tetragonal ordered Cs$_{0.25}$K$_{0.75}$NaSe$_{0.5}$Te$_{0.5}$ (space group I4mm, tetragonal) by GGA-PBEsol => atomic volume 32.4 Å³ per atom
rhombohedral Ru$_5$Ni$_2$ (space group R$\bar{3}$m, rhombohedral) by PET-OMat-S (machine-learned potential) => atomic volume 13.1 Å³ per atom
tetragonal Ta$_3$Nb$_4$Fe (space group P4/mmm, tetragonal), neutral tantalum vacancy (14-fold site), calculated in a cell of 32 atoms by r²SCAN (remark: doubtful) => net spin magnetisation per cell 3.524 μB
rhombohedral ScBiRu$_2$O$_6$ (space group R3, rhombohedral), neutral oxygen vacancy (3-fold site), vs. pure elements, 30 atoms/cell by DFT-LDA (remark: doubtful: it includes the strain energy of another functional's geometry) => E$_f$ 4.19 eV
Hf5TiC2N4 (space group P-3m1), neutral N vacancy (site 2 of 2), 36-atom cell, from the pure elements by GGA-PBEsol => E$_f$ 3.38 eV
Nb2V2C3 (space group R3m), B substituting for C (site 1 of 3), 1 in 12 by HISS => D(E) averaged from about 0.4 eV below to about 0.4 eV above E$_F$ 0.371 states/eV per atom
Si6CGe5 (space group P1), neutral Ge vacancy (site 3 of 3), 36-atom cell by r²SCAN => mean radial displacement of the defect's first coordination shell (positive outward) -0.582 Å, max. displacement of host atoms 2.054 Å
tetragonal Co$_2$ZnGe (space group P4/mmm, tetragonal) by r²SCAN+SOC => D(E) averaged from about 0.2 eV below to about 0.2 eV above E$_F$ 0.567 states/eV per atom
trigonal SrPb$_2$Te$_3$ (space group P$\bar{3}$m1, trigonal), neutral tellurium vacancy (next to 6 Pb), vs. pure elements, 24 atoms/cell by MACE-MPA-0 (machine-learned potential) (remark: doubtful) => E$_f$ 2.19 eV
Ti5C4O (space group Immm), (001) surface, 22.8 Å film by MS-PBEl => E$_{vac}$ − E$_F$ 3.29 eV
tetragonal V$_8$Pt(101) slab (space group I4/mmm, tetragonal), 5.7 Å thick layer by r²SCAN => mean nearest-neighbour distance 2.422 Å, vertical distance between the film's topmost and bottommost nuclei 4.400 Å, minimum atomic pair distance r$_{min}$ 2.373 Å
MnBi2S4 (space group P-1) by HSE (remark: not the ground state) => theoretical widest band gap in the vicinity of the Fermi level 2.000 eV, theoretical energy separation between the highest filled and lowest empty states 2.000 eV, largest local magnetic moment (spin contribution) 4.581 μB
kesterite Cu2ZnSnSe4 (space group I-4), Re substituting for Cu (site 1 of 2), 1 in 10 by r²SCAN (remark: doubtful) => ΔE$_{sub}$ 3.41 eV
triclinic VP$_2$O$_7$ (space group P1, triclinic), neutral vanadium-on-phosphorus antisite defect, calculated in a cell of 40 atoms by GGA-PBEsol (remark: doubtful: it relaxed to a cell whose proportions differ from the given one's by over 8%) => theoretical widest band gap in the vicinity of the Fermi level 2.479 eV, theoretical energy separation between the highest filled and lowest empty states 0.251 eV
monoclinic Ca$_2$ZnGa$_6$ (space group C2/m, monoclinic), neutral gallium-on-zinc antisite defect, calculated in a cell of 36 atoms by SG4 => D(E) averaged from about 0.4 eV below to about 0.4 eV above E$_F$ 0.340 states/eV per atom
orthorhombic Hf$_3$Ir$_2$PdZnIn$_2$ (space group Amm2, orthorhombic) by r²SCAN => mass per unit volume 13.57 g/cm³, mean nearest-neighbour distance 2.688 Å, unit cell dimension a 3.249 Å, b-axis lattice constant 13.10 Å, cell parameter along the c axis 7.594 Å, average distance d$_{avg}$ from Hf to the 13 nearest atoms 3.025 Å
monoclinic Zr$_2$Ti$_3$Ge$_4$ (space group P2$_1$/c, monoclinic) by GGA-PBEsol => D(E) averaged from about 0.4 eV below to about 0.4 eV above E$_F$ 0.613 states/eV per atom, VRH shear modulus G 95.96 GPa, VRH-averaged elastic modulus E 235.7 GPa, Poisson's ratio ν$_H$ in the Hill approximation 0.228, polycrystalline longitudinal sound velocity 6.315 km/s, aggregate shear-wave velocity V$_S$ 3.748 km/s
orthorhombic TiCoGe(100) slab (space group Pnma, orthorhombic), 9.2 Å thick layer by r²SCAN => E$_{vac}$ − E$_F$ 2.87 eV
diamond cubic Si (space group Fd-3m) by N12 => atomic volume 19.3 Å³ per atom; vs experiment: volume 20.02 Å³/atom (diffraction)
hexagonal IrRh$_3$Cu$_3$ (space group P6$_3$/m, hexagonal) by r²SCAN => unit cell dimension a 6.960 Å, cell parameter along the c axis 4.336 Å, mass per unit volume 12.62 g/cm³, mean nearest-neighbour distance 2.569 Å, minimum atomic pair distance r$_{min}$ 2.518 Å
La2ScAg (space group P4mm), (110) surface, 10.0 Å film by GGA-PBEsol => surface energy 0.89 J/m^2
cubic Hg$_3$Se$_2$Cl$_2$ (space group I2$_1$3, cubic), phosphorus dopant on a selenium site, 1 of 8 replaced by r²SCAN => theoretical energy separation between the highest filled and lowest empty states 0.878 eV
Sb2SnTe3Se2 (space group P1) by rev-vdW-DF2 => mixing energy relative to Sb$_2$SnSe$_5$ and Sb$_2$SnTe$_5$ in the P1 structure -10.71 meV/atom
orthorhombic ScTaCo$_2$Bi$_2$(100) slab (space group Pmn2$_1$, orthorhombic), 8.6 Å thick layer by HSE (remark: doubtful: it includes the strain energy of another functional's geometry) => surface energy 1.58 J/m^2
rhombohedral Sr$_3$MoO$_6$ (space group R$\bar{3}$, rhombohedral), neutral oxygen vacancy (site 1 of 2), vs. pure elements, 40 atoms/cell by HSE => E$_f$ 4.72 eV
Hf6ZrTiN2 (space group Fm-3m) by HISS => D(E) averaged from about 0.4 eV below to about 0.4 eV above E$_F$ 0.717 states/eV per atom, VRH shear modulus G 94.83 GPa, VRH-averaged elastic modulus E 236.8 GPa, Γ-point frequency of the computational cell's topmost phonon branch 533.0 1/cm, Poisson's ratio ν$_H$ in the Hill approximation 0.249, polycrystalline longitudinal sound velocity 4.988 km/s
CoCuAl2 (space group Fm-3m), (110) surface, 10.2 Å film by r²SCAN => E$_{vac}$ − E$_F$ 4.78 eV
orthorhombic MgPb$_2$S$_3$ (space group Immm, orthorhombic) by r²SCAN => atomic volume 23.8 Å³ per atom
tetragonal ordered W$_{0.5}$Mo$_{0.5}$Pd$_2$(101) slab (space group P4/mmm, tetragonal), 10.6 Å thick layer by r²SCAN+SOC => D(E) averaged from about 0.2 eV below to about 0.2 eV above E$_F$ 0.728 states/eV per atom
tetragonal TaRuCu$_2$ (space group I4/mmm, tetragonal), molybdenum dopant on a ruthenium site, 1 of 9 replaced by r²SCAN+rVV10 => ΔE$_{sub}$ 1.34 eV
monoclinic FeAs$_4$ (space group C2/m, monoclinic) by SevenNet-l3i5 (machine-learned potential) => enthalpy of formation -0.15 eV per atom
orthorhombic GeO$_2$(100) slab (space group Pnma, orthorhombic), 9.7 Å thick layer by optB86b-vdW (remark: doubtful: it includes the strain energy of another functional's geometry) => surface energy 1.35 J/m^2